LDA run on tetragonal Fe1 Ni1 Pt1 (I4mm), +2.4% biaxial strain in (110), no Poisson relaxation finished: density of states within about 0.2 eV of the Fermi level = 0.896 states/eV per atom, mean Fermi velocity = 3.677 10⁵ m/s, spin polarisation near the Fermi level = -40.12 %, largest spin moment on one atom = 2.675 μB, energy relative to the unstrained cell = 21.47 meV/atom, mean in-plane stress, positive in tension = 11.38 GPa
PBEsol run on C2Si3 (Imm2) finished: volume = 11.8 Å³ per atom
PBEsol run on orthorhombic Al1 B1 N1 P1 (Pmc2₁), (001) plane strained biaxially by +1% finished: volume = 11.7 Å³ per atom
HSE06 run on trigonal F6 Sr1 Zn2 (P3̄1m) finished: energy of formation = -3.03 eV per atom
PBEsol run on tetragonal At1 H2 Na3 (I4/mmm), +2% biaxial strain in (001), no Poisson relaxation (remark: without LO-TO splitting) finished: top optical phonon = 754 cm⁻¹
r2SCAN run on cubic Cl6 Cs2 Pb1 Zn1 (Fm3̄m) finished: mean electron mass = 0.35 electron masses
optB86b-vdW run on tetragonal ordered NbHfGe₀.₅Si₀.₅ (P4mm), lattice parameters set to Nb₂Ti₂GeSi values finished: density of states within about 0.2 eV of the Fermi level = 0.564 states/eV per atom
evGW@r²SCAN run on monoclinic Br2 Se2 Zr1 (C2/m) finished: calculated smallest direct gap = 2.896 eV
r²SCAN+D3(BJ) run on monoclinic ordered Sr₀.₅Ca₀.₅I₁.₅Br₀.₅ (C2/m) (remark: doubtful) finished: mean electron mass = 0.75 electron masses
SevenNet-l3i5+D3(BJ) (machine-learned potential) run on CdGa2SiO6 (P-3m1) finished: elastic constant C44 = 15.31 GPa, Poisson's ratio (Hill average) = 0.378
PBEsol run on triclinic Bi1 Br3 Cd1 Cl3 Rb1 (P1) finished: volume = 35.2 Å³ per atom
CHGNet 0.3.0 (machine-learned potential) run on ZrTe (P-6m2), +0.75% uniaxial strain along [11-20] (remark: doubtful: it relaxed to a cell whose proportions differ from the given one's by over 8%) finished: volume = 24.4 Å³ per atom [measured: unstrained ZrTe (P-6m2): volume 23.68 Å³/atom (diffraction)]
PBEsol run on hexagonal Br2 I1 In1 (P6₃/mmc) finished: energy of formation = -0.48 eV per atom
GFN1-xTB (tight binding) run on A15 W, +1.5% biaxial strain in (001), no Poisson relaxation finished: energy relative to the unstrained cell = 16.61 meV/atom, mean in-plane stress, positive in tension = 9.473 GPa
PBEsol run on rhombohedral Hf2 N1 Zn1 (R3̄m) finished: elastic Debye temperature = 360.2 K
HSE06 run on cubic Hf1 Ir1 Nb1 Ti1 (F4̄3m) finished: density of states within about 0.2 eV of the Fermi level = 0.940 states/eV per atom, mean Fermi velocity = 4.092 10⁵ m/s